Formula, Symmetry, Method, Volume [Å³/atom], lab value
Ba2Al2P2O, I4/mmm, GGA-PBEsol, 23.6, -
TaNiSi, F-43m, PET-OMat-S (machine-learned potential), 15.1, -
W5Al, C2/m, OFR2, 15.6, -
SrAg2GeS4, Pmn21, GGA-PBEsol, 23.5, -
BaMgH4, Cmcm, HSE, 13.4, -
Pb2GeTeSe2, C2/m, PET-OMAD-S (machine-learned potential), 27.5, -
ZnTe, Pmmn, bond-order (force field), 30.8, ZnTe (F-43m): volume 28.08 Å³/atom (diffraction)
Y2TeSe2, C2/m, mBEEF, 31.7, -
Be2Cd2STe3, Pmm2, MACE-MPA-0 (machine-learned potential), 26.7, -
Ir3Rh3TiAl, Fmmm, r²SCAN, 14.0, -
Mg2HgS3, Fdd2, HSE, 23.7, -
Ca3Pd4Sn2, C2/m, r²SCAN, 22.7, -